compound	symmetry	case	theory	remark	result	expt.
CrRh4CuGa2	P4/mmm, tetragonal	-	r²SCAN	-	unit-cell parameter a 4.204 Å; lattice parameter c 6.008 Å; ρ 10.43 g cm⁻³; average nearest-neighbor distance 2.582 Å; shortest Cu nearest-neighbour distance 2.586 Å; distance from copper to the furthest atom in its first coordination sphere 2.586 Å	-
BaCuZnSn	R3m, rhombohedral	-	SevenNet-0 (machine-learned potential)	-	E_form -0.32 eV atom⁻¹	-
stannite Cu2ZnSnS4	-	+3% [100] uniaxial strain	LDA	-	strain energy 3.023 meV/atom; stress along the uniaxial loading direction (positive for tension) 1.765 GPa	-
BeCd2ZnS4	R3m, rhombohedral	-1.2% [11-20] uniaxial strain	r²SCAN	-	lattice parameter c 39.02 Å; ρ 4.238 g cm⁻³; average nearest-neighbor distance 2.320 Å; shortest Be nearest-neighbour distance 2.063 Å; distance from beryllium to the furthest atom in its first coordination sphere 2.343 Å; mean ε_trans 0.384 %	-
ScSbNi2O6	R3	-1.5% biaxial strain in the (11-20) plane	HSE	not the ground state	maximum atom-resolved spin moment 1.738 μ_B; strain energy 5.030 meV/atom; average in-plane stress (tensile positive) -5.042 GPa	unstrained ScSbNi2O6 (trigonal corundum-related Ni3TeO6 type, R3): ordered moment 1.87 μB (for Ni, 1.7 K, neutron powder diffraction)
Pt4Ni6LiAu	I4/mmm, tetragonal	-	TM	-	mean density of states in a window of roughly ±0.4 eV centred on EF 1.150 states/eV per atom; electron spin polarization in an energy window around EF -43.12 %; maximum atom-resolved spin moment 0.744 μ_B	-
TiNiCuAl	F-43m	at 8 GPa	PBEsol+DMFT	-	maximum PM-phase persistent d-shell moment 0.111 μ_B; largest instantaneous d-electron local moment 1.631 μ_B; quasi-particle mass in units of the bare band mass 1.179	-
Na3MnH6	R-3, rhombohedral	-3.6% (11-20) biaxial strain, out-of-plane dimension fixed	r2SCAN+rVV10	-	maximum atom-resolved spin moment 1.648 μ_B; strain energy 8.075 meV/atom; average in-plane stress (tensile positive) -3.650 GPa	-